Computed values

LDA gives HfGe₄SiN₈ (space group R3m) (-1.6% biaxial strain parallel to (101̄0)) a calculated smallest direct gap of 1.943 eV. MACE-MPA-0 (machine-learned potential) predicts that In₂GaP₃ (indium gallium phosphide) (space group I4̄m2) (constrained to the In₂GaAs₃ lattice) has a lowest optical phonon at the zone centre (negative if imaginary) of 72.89 cm⁻¹. PBEsol predicts that La₂PbSnO₆ (lanthanum lead tin oxide) (space group R3̄) (constrained to the La₂PbTiO₆ lattice) has a lowest optical phonon at the zone centre (negative if imaginary) of 66.10 cm⁻¹, a mean electronic relative permittivity of 5.347, a long-wavelength refractive index (mean over directions) of 2.312 and a birefringence (extraordinary less ordinary index) of -0.189. r2SCAN predicts that Sn5Se2Te3 (space group R-3m) (-2.4% uniaxial strain along [0001]) has a volume of 29.9 Å³/atom. PET-OMat-S (machine-learned potential) predicts that SnCSi (space group Cm) has a volume of 17.1 Å³/atom. LDA predicts that TiVCo₂ intermetallic (space group Pmm2) has a calculated band gap of 0.00 eV. HSE06 gives a sheet of InS (+1.6% uniaxial strain in its plane, at right angles to a shortest lattice vector, other dimensions held) a calculated band gap of 2.43 eV. vdW-DF-cx gives CrSBr (space group Pmmn) a calculated band gap of 0.16 eV. As measured, CrSBr (Pmmn) has an optical gap of 1.34 eV (295 K, exciton resonance from polarised reflectance). PBEsol gives PtAs2 (space group Pa-3) a calculated band gap of 0.20 eV. In experiments on PtAs2 (Pa-3), the band gap is 0.55 eV. r2SCAN gives NdS (space group Fm-3m) a net moment of 1.79 μB/atom. MACE-MPA-0 (machine-learned potential) gives CoAl intermetallic (space group P2₁3) (remark: without LO-TO splitting) a top optical phonon of 360 cm-1. AM05 predicts that K₂BaGeO₄ (space group I4̄) (at 12 gigapascals) has a mean electron mass of 0.42 m_e. SevenNet-l3i5 (machine-learned potential) gives Mg2HgZn2Te5 (space group R3m) (R3m order with 25% unlike pairs) a volume of 33.0 Å³/atom. PET-OMAD-S+D3(BJ) (machine-learned potential) gives WMoS₂Se₂ (space group P3m1) (+2% axial strain in the [112̄0] direction) a volume of 17.7 Å³/atom. PBE predicts that NaLaS2 (space group R-3m) (remark: doubtful; without LO-TO splitting) has a top optical phonon of 241 cm-1. PET-OMat-S (machine-learned potential) gives a two-dimensional crystal of MoSeTe (under an in-plane biaxial strain of +3%) an energy relative to the unstrained cell of 17.14 meV/atom and a mean in-plane stress, positive in tension of 2.557 N/m. MACE-MPA-0+D3(BJ) (machine-learned potential) gives AlN (aluminum nitride) (at 10 gigapascals) a shear modulus (Hill average) of 123.3 GPa, a Young's modulus (Hill average) of 314.1 GPa, an elastic constant C11 of 410.5 GPa, an elastic constant C12 of 166.0 GPa, an elastic constant C13 of 140.3 GPa and an elastic constant C33 of 372.1 GPa. As measured, AlN (P63mc) at ambient pressure has a shear modulus of 127 GPa (typical polycrystalline ceramic, density 3.23 g/cm3), a Young's modulus of 310 GPa (ceramic, 99.8% purity), a C11 of 410 GPa, a C13 of 99 GPa and a C33 of 388.5 GPa (single crystal, 300 K). As measured, AlN (wurtzite, P63mc) at ambient pressure has a C12 of 149 GPa (298 K). PBEsol gives ZnSe (zinc selenide) (+3% biaxial strain parallel to (001)) an energy relative to the unstrained cell of 8.438 meV/atom and a mean in-plane stress, positive in tension of 2.119 GPa. PBE gives SrPbRu2O6 (space group I-42m) (+1.6% biaxial strain in the (100) plane) a density of states within about 0.2 eV of the Fermi level of 0.476 states/eV per atom, a spin polarisation near the Fermi level of -34.48 %, a largest spin moment on one atom of 1.278 μB, an energy relative to the unstrained cell of 4.579 meV/atom and a mean in-plane stress, positive in tension of 3.906 GPa. PET-OMAD-S (machine-learned potential) gives Mg₂Cd intermetallic (space group Fm3̄m) (remark: without LO-TO splitting) a top optical phonon of 189 cm-1. PBE predicts that Cu₂HN (space group R3m) has a volume of 10.0 Å³/atom. r2SCAN gives a two-dimensional crystal of HfPtSSe₃ (remark: doubtful) an electron affinity of 4.93 eV. PBE predicts that Fe₃O₄ (iron oxide) (space group I4₁md) has a largest spin moment on one atom of 3.866 μB. As measured, Fe3O4 (Fd-3m) has an ordered moment of 3.6 μB (single crystal, for Fe, 298 K, B (octahedral) site, possibly 1.2% Ti, room temperature uncertain). PBEsol predicts that ZrSiC2 (space group R3m) (+1.6% uniaxial strain along [0001]) (remark: doubtful) has a static permittivity of 21.3. PBE+D3(BJ) gives CaO (calcium oxide) a calculated smallest direct gap of 4.002 eV. As measured, it has a smallest direct gap of 7.08 eV (assigned to Γ though others put the least direct gap at X, at an unstated temperature). PBEsol gives HfVO₄ (hafnium vanadium oxide) (space group Cmmm) (+1.6% axial strain in the [100] direction) a net moment of 0.17 μB/atom. r²SCAN+rVV10 gives Mg7Hf (space group Fm-3m) a density of states within about 0.2 eV of the Fermi level of 0.821 states/eV per atom. MACE-MPA-0 (machine-learned potential) predicts that HfGeSi2N4O2 (space group P1) has a bulk modulus of 91 GPa. LDA predicts that MgGa2H8 (space group P-3m1) has a hole mass (harmonic mean over directions) of 0.896 m_e. PET-OMat-S (machine-learned potential) predicts that Zn₂BVO₆ (space group R3) has a bulk modulus of 128 GPa. r2SCAN gives a two-dimensional crystal of Al₂SeS (constrained to the Ga₂SeS lattice) an electron affinity of 3.84 eV. PBE predicts that YScTa₂O₈ (yttrium scandium tantalum oxide) (space group C2) (+0.5% biaxial strain parallel to (001)) has a volume of 12.0 Å³/atom.